Calculations on a (001)-oriented surface of galena (PbS) (8.9 Å slab) with PBEsol yield an ionization potential (IP) of 4.44 eV. As measured, PbS (Fm-3m) has an ionisation energy of 5 eV (photoemission threshold). Calculations on a neutral silicon vacancy (site 2 of 2) in YSi<sub>2</sub>TaO<sub>8</sub> (I-4m2) (supercell size: 36 atoms, reference: pure elements) with r2SCAN (remark: doubtful) yield an energy of formation of 11.76 eV. Calculations on Al3InP2AsSb (Pm) with revTPSS yield a heat of formation of -0.29 eV atom⁻¹. With PBEsol, we obtain for a neutral silicon vacancy (site 1 of 3) in ordered Ge<sub>0.7</sub>Si<sub>0.3</sub> (R3m) (periodic cell with 30 atoms) a mean radial shift ⟨Δr⟩ of the defect's first neighbours (negative if inward) of -0.385 Å and a maximum displacement of a host atom from its unrelaxed position of 0.676 Å. Calculations on RhCoCuNi (Pmm2) with PET-OMat-S (machine-learned potential) yield an energy relative to the composition-weighted average of RhCo<sub>2</sub>Ni and RhCu<sub>2</sub>Ni in their Pmm2 forms of 69.44 meV/atom. Calculations on TaCo<sub>2</sub>Al (P4/mmm) with PET-OMat-S (machine-learned potential) yield an atomic volume of 12.9 Å³ per atom. With RPBE, we obtain for ordered Mg<sub>0.75</sub>Zn<sub>0.25</sub>O (Pm-3m) a calculated bandgap energy of 2.19 eV. With LAK, we obtain for a (110)-oriented surface of Cd<sub>3</sub>SSe<sub>2</sub> (Cmc2<sub>1</sub>) (8.5 Å slab) an ionization potential (IP) of 6.28 eV. Calculations on a (11-20)-oriented surface of CuPt-ordered Ga<sub>0.5</sub>Al<sub>0.5</sub>As (10.2 Å slab) with r2SCAN yield an E<sub>vac</sub> − E<sub>CBM</sub> of 4.29 eV. With PBEsol, we obtain for Ca substituting for La in LaRu3Si2 (P6/mmm) (1 in 6) (remark: doubtful: the cells may differ in a second way, such as a distortion that only some of them made, so their differences needn't come from the stated change) a ΔE<sub>sub</sub> of 0.62 eV. With PBEsol, we obtain for a (100)-oriented surface of tetragonal perovskite SrHfO<sub>3</sub> (5.7 Å slab) an avg. NN distance r<sub>NN</sub> of 2.081 Å, a z<sub>max</sub> − z<sub>min</sub> of the slab's atomic positions of 4.689 Å and a closest atom–atom distance of 1.920 Å. With r2SCAN, we obtain for a 2D slab of WTiTeSe<sub>3</sub> a calculated bandgap energy of 0.00 eV. Calculations on a sheet of WAsBr (under +2% of biaxial strain in its plane) with LAK (remark: doubtful) yield an E<sub>vac</sub> − E<sub>CBM</sub> of 4.95 eV. Calculations on the (11-20) surface of Zn2SeTe (P3m1) (8.3 Å film) with HSE06 yield a calculated direct gap E<sub>g</sub>,dir of 2.902 eV. As measured, bulk ZnSe0.5Te0.5 (alloy, F-43m) has a band gap of 2.12 eV. Calculations on zinc-blende GaSb (F-43m) with PBEsol yield a cell parameter a of 6.114 Å. In the lab, it shows a = 6.12 Å (zincblende, 293 K). Calculations on a (11-20)-oriented surface of ScAlO<sub>3</sub> (R3c) (5.1 Å slab) with SevenNet-l3i5 (machine-learned potential) yield a γ<sub>surf</sub> of 1.33 J/m^2. With PBE+D3(BJ), we obtain for the (110) surface of NaTl (Pm-3m) (10.9 Å film) a mean density of states in a window of roughly ±0.2 eV centred on E<sub>F</sub> of 0.552 states/eV per atom. Calculations on the (11-20) surface of Mg2PCl (P3m1) (5.9 Å film) with PBE yield an avg. NN distance r<sub>NN</sub> of 2.481 Å, a z<sub>max</sub> − z<sub>min</sub> of the slab's atomic positions of 4.916 Å and a closest atom–atom distance of 2.447 Å. With LDA, we obtain for ordered Ba<sub>0.5</sub>Sr<sub>0.5</sub>Ga<sub>1.5</sub>Al<sub>0.5</sub> (P3m1) a mean density of states in a window of roughly ±0.2 eV centred on E<sub>F</sub> of 0.534 states/eV per atom. Calculations on ordered Ge<sub>0.5</sub>Sn<sub>0.5</sub>O<sub>2</sub> (C2) with PBE yield a heat of formation of -1.28 eV atom⁻¹. With PBE, we obtain for a neutral zinc vacancy (site 2 of 2) in MnZn<sub>3</sub> (P4/mmm) (supercell size: 32 atoms, chemical potential limit: Zn-rich) an energy of formation of 1.01 eV. Calculations on AlB2-type NbB2 (P6/mmm) with PBEsol yield a cell parameter a of 3.096 Å, a lattice parameter c of 3.285 Å, a ρ of 6.972 g/cm3, an avg. NN distance r<sub>NN</sub> of 2.001 Å and a closest atom–atom distance of 1.788 Å. Experiment gives NbB2 (P6/mmm) a = 3.086, c = 3.306 Å (AlB2 type, X-ray diffraction) and a density of 6.97 g/cm³ (hexagonal). With PBE+D3(BJ), we obtain for a 2D slab of SbBr<sub>3</sub> (R-3) (2-layer) a cleavage energy E<sub>cl</sub> of 0.19 J/m^2. Calculations on a 2D slab of ordered BiBr<sub>0.5</sub>ICl<sub>1.5</sub> with LDA (VWN) (remark: doubtful: it includes the strain energy of another functional's geometry) yield an alloy formation energy referenced to the corresponding Bi<sub>2</sub>BrI<sub>5</sub> and Bi<sub>2</sub>BrCl<sub>5</sub> sheets of 4.876 meV/atom. With PET-OMat-S (machine-learned potential), we obtain for a (001)-oriented surface of tetragonal MoSi<sub>2</sub> (15.6 Å slab) a γ<sub>surf</sub> of 2.12 J/m^2. Calculations on TiMo<sub>2</sub>TaS<sub>8</sub> (Pmm2) with r²SCAN+D3(BJ) yield a mean density of states in a window of roughly ±0.4 eV centred on E<sub>F</sub> of 0.447 states/eV per atom. Calculations on a 2D slab of SbOBr with rSCAN yield an ionization potential (IP) of 7.09 eV. Calculations on a (11-20)-oriented film of InN (~7 Å thick) with HSE06@PBE yield an E<sub>vac</sub> − E<sub>CBM</sub> of 4.92 eV. Calculations on a (001)-oriented film of Sc<sub>2</sub>InN<sub>3</sub> (~10 Å thick ({110} of the parent cubic lattice), outermost Sc replaced by Y) with r2SCAN yield an ionization potential (IP) of 2.86 eV. Calculations on a (11-20)-oriented surface of ordered Zn<sub>0.5</sub>Hg<sub>0.5</sub>Se<sub>0.5</sub>Te<sub>0.5</sub> (R3m) (6.4 Å slab) with r2SCAN yield a γ<sub>surf</sub> of 0.17 J/m^2. With MACE-MPA-0 (machine-learned potential), we obtain for GaN (R-3m) an atomic volume of 12.5 Å³ per atom. As measured, GaN (P63mc) has a volume of 11.52 Å³/atom (diffraction). Calculations on a (110)-oriented surface of inverse Heusler Mn<sub>2</sub>RuSi (4.0 Å slab) with PBE (remark: doubtful: it includes the strain energy of another functional's geometry) yield a γ<sub>surf</sub> of 2.54 J/m^2.